Compound & Symmetry & Case & Method & Atomic volume [Å³ per atom] & observed \\
\hline
Ga2AsBi & I-42d & - & PET-OMAD-S (machine-learned potential) & 26.8 & - \\
Mn2FeNi & Pmm2 & at 2 GPa & LAK & 10.6 & - \\
Sc3Si2 & P4/mbm & - & HISS & 19.2 & - \\
ordered Zr4Al0.5In0.5 & P4/m & - & HSE06 & 22.3 & - \\
MgCd2HgTe4 & P-42m & pressure: 3 GPa & HISS & 32.3 & - \\
Pt2CoAl3 & P4/mmm & +1.5% axial strain in the [110] direction & r2SCAN+SOC & 13.4 & - \\
A15 V3Pb & - & - & mBEEF & 15.5 & volume 15.04 Å³/atom (diffraction) \\
B4N2AsP & Pm & - & rSCAN & 9.1 & - \\